{"formula": "ErCuSb2", "sg": "P4/nmm, No. 129", "xc": "r2SCAN meta-GGA", "mean atomic volume [Å3/atom]": 22.3}
{"formula": "cubic Laves phase SrAl2", "xc": "DFT (PBE)", "mean atomic volume [Å3/atom]": 23.7}
{"formula": "Ca2ZnO2Cl2", "sg": "I4/mmm, No. 139", "xc": "r2SCAN+rVV10", "mean atomic volume [Å3/atom]": 16.1}
{"formula": "LaPd", "sg": "Cmcm, No. 63", "xc": "r2SCAN meta-GGA", "mean atomic volume [Å3/atom]": 25.7}
{"formula": "BaThPt2", "sg": "Pmmn, No. 59", "xc": "r2SCAN+rVV10", "mean atomic volume [Å3/atom]": 26.7}
{"formula": "PbAuBr3", "sg": "P2_1/c, No. 14", "xc": "r2SCAN+rVV10", "mean atomic volume [Å3/atom]": 30.0}
{"formula": "KSb(PO4)2", "sg": "R-3", "xc": "r2SCAN meta-GGA", "mean atomic volume [Å3/atom]": 14.0}
{"formula": "CsYS2", "sg": "R-3m, No. 166", "xc": "r2SCAN meta-GGA", "mean atomic volume [Å3/atom]": 29.2}
{"formula": "beta-Li3PO4", "measured": "volume 9.72 Å³/atom (diffraction)", "xc": "r2SCAN+rVV10", "mean atomic volume [Å3/atom]": 9.5}
{"formula": "Pb2HgO2Cl2", "sg": "C2/m, No. 12", "xc": "HSE06+D3", "mean atomic volume [Å3/atom]": 21.1}
{"formula": "GaAl2B3", "sg": "P-3m1, No. 164", "xc": "r2SCAN meta-GGA", "mean atomic volume [Å3/atom]": 10.7}
{"formula": "CaLaSi2", "sg": "Pmmn, No. 59", "xc": "r2SCAN meta-GGA", "mean atomic volume [Å3/atom]": 24.8}